compound  symmetry  system  method  remark  result  experimental value
TiCoAgAl  P4mm  -3.6% biaxial strain in the (001) plane  PBEsol  -  average volume per atom 13.7 A^3/atom  -
L10 FeNi  P4/mmm  -1% biaxial strain in the (001) plane  PET-OMat-S (machine-learned potential)  -  average volume per atom 11.1 A^3/atom  unstrained FeNi (P4/mmm): volume = 11.49 Å³/atom (diffraction)
indium monophosphide  -  uniaxial strain ε = -3% along [110]  PBE  -  average volume per atom 26.1 A^3/atom  unstrained InP (F-43m): volume = 25.03 Å³/atom (diffraction)
InSc2N3  Immm  on the lattice of YSc2N3  PET-OMat-S (machine-learned potential)  -  wavenumber of the lowest-lying optical phonon at the Brillouin zone centre (negative if imaginary) 121.0 cm⁻¹  -
Sn3ZrS8  R-3m  +3% equibiaxial strain in (0001)  PBEsol  -  lattice constant a 7.538 Å; lattice parameter c 17.63 Å; density 4.042 g/cm^3; mean nearest-neighbour distance 2.582 Å; shortest Zr–neighbor distance in the first coordination shell 2.572 Å; distance from Zr to its farthest first-shell neighbor 2.572 Å  -
CrLiNa3O4  P-1  -  PBE+U  -  ΔH_f -1.96 eV atom⁻¹  -
CuCs2PBr6  P4/mmm  -  WC  -  N(E) within ~0.2 eV of E_F 0.163 states/eV per atom  -
YAl2N3  Immm  -  SevenNet-0 (machine-learned potential)  -  ΔH_f -1.18 eV atom⁻¹  -
IrZrHfP  Pm  at the lattice parameters of HfZrCoP  PBEsol  -  calculated band-gap energy 0.00 eV  -
Zn2PbSSe2  P-3m1  -  PBE  -  density 6.787 g/cm^3; mean nearest-neighbour distance 2.728 Å; lattice constant a 3.898 Å; lattice parameter c 9.816 Å; average nearest-neighbor distance at the 6-coordinate Zn site 2.664 Å  -
Mg3SSe2  I-4m2  -  PET-OMat-S (machine-learned potential)  -  ΔH_f -1.30 eV atom⁻¹  -
SnGeSSe  R3m  -  vdW-DF-cx  doubtful: it relaxed to a cell whose proportions differ from the given one's by over 8%  average volume per atom 23.2 A^3/atom  -
RbYS2  R-3m  -  PET-MAD-S 1.6 (machine-learned potential)  -  average volume per atom 27.4 A^3/atom  volume = 26.95 Å³/atom (302 K, diffraction)
TiZr6GeO16  C2  -3.6% equibiaxial strain in (001)  r2SCAN  doubtful  electron band mass 9.15 m₀  -
HgMg2S2Se  P3m1  -  PBEsol  -  ΔH_f -0.96 eV atom⁻¹  -
LuAlO3  I4/mcm  -  MACE-MPA-0 (machine-learned potential)  -  average volume per atom 9.9 A^3/atom  -